DFT results

Calculations on TiV3O8 [P2/m] (-1.5% biaxial strain in the (001) plane) with CHGNet 0.3.0 (machine-learned potential) yield a volume of 10.3 Å³/atom.
With PET-OMat-S (machine-learned potential), we obtain for KAuSeO6 [P312, trigonal] (at a pressure of 12 GPa) a volume of 12.9 Å³/atom.
Calculations on Au8O3S [P-42m, tetragonal] (+1.6% (001) biaxial strain) with PET-OMat-S (machine-learned potential) yield a volume of 19.7 Å³/atom.
Calculations on ordered WGe0.5Si1.5 [Pm, monoclinic] with r2SCAN yield a volume of 13.8 Å³/atom.
Calculations on AuAg [Pm-3m, cubic] with MS2 yield a volume of 17.0 Å³/atom.
Calculations on TaMoS4 [P-6m2, hexagonal] (-1.2% (0001) biaxial strain) with PBE+D3(BJ) yield a volume of 17.7 Å³/atom.
With Stillinger-Weber (force field), we obtain for CdHgSSe [P3m1] a volume of 26.4 Å³/atom.
Calculations on manganese(II) oxide (MnO) [R-3m, rhombohedral] (-1% (0001) biaxial strain) with rigid-ion Morse (force field) yield a volume of 10.8 Å³/atom. In experiments on unstrained MnO (Fm-3m), the volume is 10.96 Å³/atom (diffraction).
With SevenNet-l3i5+D3(BJ) (machine-learned potential), we obtain for C [Ia-3] (+2.4% biaxial strain in the (110) plane) a volume of 5.7 Å³/atom. In the lab, unstrained C (Fd-3m) shows a volume of 5.67 Å³/atom (313 K, diffraction).
Calculations on Zr2GeSiS2 [P-4m2] with PBEsol yield a volume of 16.9 Å³/atom.
With AM05, we obtain for lanthanum tantalate (LaTaO4) [P-4m2, tetragonal] a volume of 12.4 Å³/atom. In the lab, LaTaO4 (Cmc21) shows a volume of 13.61 Å³/atom (diffraction).
Calculations on HfMoO5 [I4mm] with r2SCAN yield a volume of 19.1 Å³/atom.